DFT results

rock salt SrS, (001) plane strained biaxially by -1.5% by DFT (PBEsol) -> volume 25.9 Å³/atom; vs observed: unstrained SrS (Fm-3m): volume 27.27 Å³/atom (diffraction)
fluorite-type PtAl2 (Fm-3m, no. 225) by r2SCAN meta-GGA -> density of states within about 0.2 eV of the Fermi level 0.375 states/eV per atom, mean Fermi velocity 10.37 10⁵ m/s, Drude plasma energy (mean over directions) 8.144 eV, resistivity times mean free path, ρλ (mean over directions) 8.232 10⁻¹⁶ Ω m²
C2 Hf1 Si1 (P3m1, no. 156) by DFT (PBEsol) -> bulk modulus 172 GPa
Al1 B1 Ga2 N4 (P-42m, no. 111) by DFT (PBEsol) -> volume 9.6 Å³/atom
ordered RuGe0.5Si0.5 (Fm-3m, no. 225) by DFT (PBEsol) -> lattice constant a 5.910 Å, density 9.745 g/cm³, mean distance to the nearest neighbour 2.559 Å
GaAlN2 (R3m) by GLLB-SC -> hole mass (harmonic mean over directions) 0.554 m_e
Ru1 Si1 Zr1 (F-43m, no. 216) by r2SCAN meta-GGA -> energy of formation -0.45 eV/atom
C1 Si2 (P3m1, no. 156) by MS2 -> calculated band gap 0.00 eV
ZrPd2Si2 (I4/mmm) by DFT (PBEsol) -> density 7.691 g/cm³, mean distance to the nearest neighbour 2.470 Å, lattice constant a 3.905 Å, lattice constant c 10.20 Å, mean distance from the Pd site to its 4 nearest neighbours 2.411 Å
zinc blende ZnS, biaxially strained by +2.4% in the (001) plane, cell otherwise fixed by DFT (PBEsol) -> mean distance to the nearest neighbour 2.354 Å, shortest distance from Zn to its first shell of neighbours 2.354 Å, longest distance from Zn to its first shell of neighbours 2.354 Å
galena (PbS) (Fm-3m), +3% biaxial strain in the (111) plane by r2SCAN meta-GGA -> energy relative to the unstrained cell 11.78 meV/atom, mean in-plane stress, positive in tension 2.338 GPa
211 MAX phase Nb2AlC, uniaxial [0001] strain of +3.6%, laterally clamped by DFT (PBEsol) -> resistivity from phonons at 300 K (in the basal plane) 13.39 μΩ cm, resistivity from phonons at 300 K (along c) 62.73 μΩ cm, electron-phonon coupling constant λ 0.347, electrons' mean free path at 300 K 7.797 nm; vs observed: unstrained Nb2AlC (211 MAX phase, P63/mmc): resistivity 39 μΩ cm (300 K); unstrained Nb2AlC (P63/mmc): resistivity 29 μΩ cm (300 K)
rock salt KCl (Fm-3m, no. 225) by r2SCAN meta-GGA -> calculated band gap 5.82 eV; vs observed: band gap 8.7 eV
Pt2 Si1 (I4/mmm, no. 139), at a pressure of 7.5 GPa by DFT (PBEsol) -> elastic constant C13 229.0 GPa, elastic constant C33 297.2 GPa, elastic constant C44 72.69 GPa, Poisson's ratio (Hill average) 0.372, longitudinal speed of sound in a polycrystal 4.854 km/s, transverse speed of sound in a polycrystal 2.193 km/s
MoSi2-type Ti2Pd (I4/mmm, no. 139), (001) plane strained biaxially by +1.5% by vdW-DF-cx -> density of states within about 0.2 eV of the Fermi level 0.612 states/eV per atom, mean Fermi velocity 4.242 10⁵ m/s
fluorite-type AuGa2, at a pressure of 5 GPa by WC -> calculated band gap 0.00 eV; vs observed: AuGa2 (CaF2 type, Fm-3m) at ambient pressure: band gap 0 eV (a metal, no gap)
Ir1 Pt1 W2 (Pmm2, no. 25) by DFT (PBEsol) -> bulk modulus 347 GPa
ordered Na0.25Li0.75Br (Pm-3m, no. 221) by DFT (PBEsol) -> mean electronic relative permittivity 3.350, long-wavelength refractive index (mean over directions) 1.830, birefringence (extraordinary less ordinary index) 0.000
zinc-blende CdTe (F-43m), +1.5% biaxial strain in the (001) plane by DFT (PBEsol) -> lowest optical phonon at the zone centre (negative if imaginary) 137.7 cm⁻¹, mean lattice thermal conductivity at 300 K 6.374 W/(m K), lattice thermal conductivity across the c axis at 300 K 6.418 W/(m K), lattice thermal conductivity along the c axis at 300 K 6.287 W/(m K), mean lattice thermal conductivity at 300 K with a single isotope of each element 6.516 W/(m K); vs observed: unstrained CdTe (F-43m): thermal conductivity 6.3 W/(m K); unstrained CdTe (zincblende, F-43m): thermal conductivity 0.06 W/(cm K), or 6 W/(m K)
CaZn2P2 (P-3m1) by PET-OMAD-S (machine-learned potential) -> bulk modulus 72 GPa
L12 NbRh3 by PW91 -> calculated band gap 0.00 eV
Al1 In2 N3 (P-3m1, no. 164) by DFT (PBEsol) (remark: without LO-TO splitting) -> top optical phonon 604 cm-1
F2 H1 Na1 (R-3m, no. 166) by DFT-LDA (remark: without LO-TO splitting) -> top optical phonon 1822 cm-1; vs observed: highest zone-centre phonon 1500 cm⁻¹ (A2u, HF2 asymmetric stretch, broad band, vibrational and neutron spectroscopy)
Nowotny–Juza LiMgAs by GW (G0W0 from PBEsol) -> calculated band gap 1.99 eV
Li2ZnGe (F-43m) by DFT-LDA -> volume 13.3 Å³/atom; vs observed: volume 14.28 Å³/atom (diffraction)
Al2 C2 Ti1 W3 (P3m1, no. 156) by BLYP (remark: doubtful: it includes the strain energy of another functional's geometry) -> energy of formation -0.23 eV/atom
Al2 C1 N1 Zr4 (P-3m1, no. 164), with the lattice vectors of Ti4Al2CN by r2SCAN meta-GGA -> calculated band gap 0.00 eV
rock salt CaS (Fm-3m, no. 225), (111) plane strained biaxially by -1.6% by DFT (PBEsol) -> energy relative to the unstrained cell 4.354 meV/atom, mean in-plane stress, positive in tension -1.977 GPa
Hg4TeS3 (P-43m) by PET-OMAD-S (machine-learned potential) -> bulk modulus 52 GPa
zinc blende CdS (F-43m, no. 216), biaxially strained by +2.4% in the (001) plane, cell otherwise fixed by WC -> hole mass (harmonic mean over directions) 0.256 m_e, energy relative to the unstrained cell 10.79 meV/atom, mean in-plane stress, positive in tension 2.797 GPa; vs observed: unstrained CdS (wurtzite, zincblende): hole mass 0.8 m_e (300 K)
Na2HgO2 (I4/mmm), -3% biaxial strain in the (001) plane by DFT (PBEsol) (remark: doubtful) -> hole mass (harmonic mean over directions) 1.820 m_e
ordered AlP0.5As0.5 (P-4m2, no. 115), (001) plane strained biaxially by +1.5% by DFT-LDA -> calculated band gap 1.27 eV